Computed values

With r2SCAN, we obtain for tin replacing zinc (next to 8 Al and 4 Zn) in intermetallic Zn₃Al₅ in P2/m, no. 10 (1 in 12) a lattice constant a of 4.891 Å, a lattice constant b of 2.804 Å, a lattice constant c of 9.252 Å, a mean distance from the doped site to its 12 nearest neighbours of 2.911 Å and a change in volume per atom of 2.730 %.

Calculations on ZrTiN₂O in Cc, no. 9 with PBE yield a mean distance from Zr to its 6 nearest neighbours of 2.203 Å.

Calculations on a neutral tellurium-on-selenium antisite in a sheet of SbInSeTe₂ (35-atom cell, from the pure elements) with r2SCAN (remark: doubtful: it includes the strain energy of another functional's geometry) yield a formation energy of 0.45 eV.

With MACE-MPA-0+D3(BJ) (machine-learned potential), we obtain for the (110) surface of vacancy-ordered double perovskite Cs2PbCl6 in Fm-3m (11.5 Å film) a surface energy of 0.17 J/m2.

With PET-OMat-S (machine-learned potential), we obtain for the ruthenium nickel silicide RuNiSi₂ in P2₁, no. 4 a formation energy of -0.59 eV/atom.

With PW91, we obtain for the (111) surface of Ni in Fm-3m (8.0 Å film) a work function of 5.12 eV. In the lab, the (111) surface of Ni (Fm-3m) shows a work function of 5.35 eV (fcc, single crystal, (111) face, photoemission).

Calculations on bismuth replacing tin in SnSi₂Ge₃ in I4̄m2, no. 119 (1 in 5) with PBE yield a substitution energy of 0.90 eV.

Calculations on a (101̄0)-oriented surface of intermetallic AlCu in R3̄m, no. 166 (7.1 Å film) with PBEsol yield a surface energy of 1.12 J/m2.

Calculations on a (112̄0)-oriented surface of ordered AlP₀.₅As₀.₅ in R3m, no. 160 (17.8 Å film) with HSE06 yield a calculated band gap of 1.65 eV.

Calculations on a (112̄0)-oriented surface of ordered Ga₀.₅Al₀.₅N in P3m1, no. 156 (4.8 Å film) with HSE06@PBE yield a calculated smallest direct gap of 2.725 eV.

With WC, we obtain for AgCu2 in P-3m1 (remark: doubtful) a density of states within about 0.4 eV of the Fermi level of 0.298 states/eV per atom.

Calculations on a (100)-oriented surface of intermetallic Pd₂Au₃Ag in C2/m, no. 12 (6.9 Å film) with PBEsol yield a calculated band gap of 0.00 eV.

Calculations on iron replacing gallium in gallium arsenide in I4̄m2, no. 119 (under +3% of biaxial strain in the (001) plane, 1 in 16) with PBEsol yield a lattice constant a of 4.127 Å, a mean distance from the doped site to its 4 nearest neighbours of 2.393 Å and a change in volume per atom of -0.708 %.

With r2SCAN+rVV10, we obtain for chalcopyrite cadmium silicon arsenide in I4̄2d, no. 122 a calculated widest gap near the Fermi level of 1.058 eV and a calculated gap between filled and empty levels of 1.058 eV. Experiment gives it a band gap of 1.6 eV.

With MACE-MPA-0 (machine-learned potential), we obtain for the (111) surface of vacancy-ordered double perovskite Cs2SnCl6 in Fm-3m (18.6 Å film) a surface energy of 0.07 J/m2.

With SevenNet-l3i5 (machine-learned potential), we obtain for ScGaGeSiO₇ in P1, no. 1 a formation energy of -2.41 eV/atom.

Calculations on Si2GeSn in P-4m2 with B3LYP yield a calculated widest gap near the Fermi level of 1.092 eV and a calculated gap between filled and empty levels of 1.092 eV.

Calculations on Ta substituting for Nb (site 2 of 2) in NbSiC2 in P63mc (8.33% Ta) with BLYP yield a density of states within about 0.4 eV of the Fermi level of 0.418 states/eV per atom.

Calculations on a neutral rubidium vacancy in rock-salt rubidium hydride in Fm3̄m, no. 225 (32-atom cell, H-rich) with PBEsol yield a formation energy of 2.46 eV.

Calculations on the (100) surface of LaRuSi3 in I4mm (4.3 Å film) with PET-OMAD-S (machine-learned potential) yield a surface energy of 1.25 J/m2.

Calculations on a (112̄0)-oriented surface of ordered In₀.₅Ga₀.₂₅Al₀.₂₅P in P3m1, no. 156 (10.1 Å film) with PBEsol (remark: doubtful: it includes the strain energy of another functional's geometry) yield a surface energy of 0.69 J/m2.

With PBE+D3(BJ), we obtain for a 2D sheet of molybdenum rhenium sulfide MoReS₄ in Pm, no. 6 (4 layers) a mean distance to the nearest neighbour of 2.385 Å, a height between the outermost atoms of 21.35 Å and a mean spacing of the layers of 6.019 Å.

Calculations on a neutral oxygen vacancy (4-fold site) in Be₄TeO₇ in F4̄3m, no. 216 (48-atom cell, from the pure elements) with PBEsol yield a formation energy of 7.21 eV.

With PBE+D3(BJ), we obtain for ordered W₀.₅Mo₀.₅Te₂ in Pm, no. 6 a lattice constant a of 6.291 Å, a lattice constant b of 3.489 Å, a lattice constant c of 13.40 Å, a density of 8.924 g/cm³, a mean distance to the nearest neighbour of 2.740 Å and a β of the conventional cell of 90.29 °.